First-principles data

## I6InTl5, 2D sheet
DFT-PBEsol results
remark: doubtful: it includes the strain energy of another functional's geometry
formation energy per atom: -0.63 eV atom⁻¹

## rhombohedral PbSSnTe (11-20) surface in R3m, slab thickness = 8.6 Å
DFT (LDA) results
theoretical Eg^dir: 0.881 eV

## hexagonal LiNa2Sb in P6_3mc
MACE-MPA-0+D3(BJ) (machine-learned potential) results
compression modulus: 10 GPa

## cubic BaSnO3 in Pm-3m
DFT-PBE results
mean atomic volume: 14.6 Å³/atom
lab value: volume 13.87 Å³/atom (diffraction)

## orthorhombic PtSiTi (001) surface in Pnma, slab thickness = 14.8 Å
DFT-PBE results
surface formation energy: 2.26 J m⁻²

## monoclinic Al4As2PSb in Pm
PET-OMAD-S (machine-learned potential) results
isotropic shear modulus μ (Hill approximation): 34.48 GPa
modulus of elasticity (Hill average): 87.99 GPa
maximum phonon frequency at Γ (simulation cell): 396.8 cm^-1
mixing energy relative to Al4As3Sb and Al4P3Sb in the Pmm2 structure: 3.509 meV/atom

## monoclinic AgCd3Hg11Te15 in C2
AM05 results
theoretical gap between the highest occupied and lowest unoccupied levels: 0.000 eV

## monoclinic Li4NaO4Rb3 in Pm
DFT-PBEsol results
mean high-frequency relative permittivity: 3.218
isotropically averaged refractive index n(λ → ∞): 1.794

## monoclinic Ag2Ga2SSe3 in C2
DFT-PBEsol results
mean atomic volume: 23.3 Å³/atom

## trigonal In2PSb (11-20) surface in P3m1, slab thickness = 17.8 Å
DFT-PBEsol results
CBM depth below vacuum: 4.37 eV

## lautite (CuAsS) in Pnma
DFT (LDA) results
unit-cell parameter a: 11.17 Å
unit-cell parameter b: 3.724 Å
unit cell dimension c: 5.310 Å
ρ_calc: 5.127 g/cm³
average nearest-neighbor distance: 2.245 Å
minimum atomic pair distance r_min: 2.232 Å
lab value: a = 11.347, b = 3.753, c = 5.453 Å (298 K, diffraction, on the paper's own axes); CuAsS (lautite, Pna21): density 4.9 g/cm³

## pseudocubic cadmium indium selenide
DFT-PBEsol results
mean atomic volume: 28.3 Å³/atom